First-principles data

1. Cu₃Mg₃Ca (0001) surface (No. 176), 8.4 Å film: HSE03 theoretical bandgap energy 0.00 eV
2. ZnCN₂ (No. 122): GGA-PBEsol theoretical bandgap energy 3.47 eV; vs experiment: band gap = 4.32 eV (indirect gap)
3. AlAg (100) surface (No. 129), 5.7 Å film: HSE theoretical bandgap energy 0.00 eV
4. AlMg₂NaS₄ (100) surface (No. 121), 12.0 Å film: HSE theoretical bandgap energy 3.14 eV
5. Ni₄PdFe (110) surface (No. 12), 12.8 Å film: HSE theoretical bandgap energy 0.00 eV
6. ZnBa₂ (110) surface (No. 139), 8.6 Å film: LDA theoretical bandgap energy 0.00 eV
7. HgAgSI (010) surface (No. 19), 3.8 Å film: GGA-PBEsol theoretical bandgap energy 1.91 eV
8. HgCd₄SSe₄ (100) surface (No. 44), 6.4 Å film: HISS theoretical bandgap energy 2.34 eV
9. MnK₂I₆ (No. 225): HSE theoretical bandgap energy 0.00 eV
10. NbAl₂KO₆ (001) surface (No. 15), 5.7 Å film: HSE theoretical bandgap energy 5.47 eV
11. HfGeO₄ (100) surface (No. 113), 9.2 Å film: rSCAN theoretical bandgap energy 3.73 eV
12. CdGePAs (No. 24): HSE theoretical bandgap energy 1.09 eV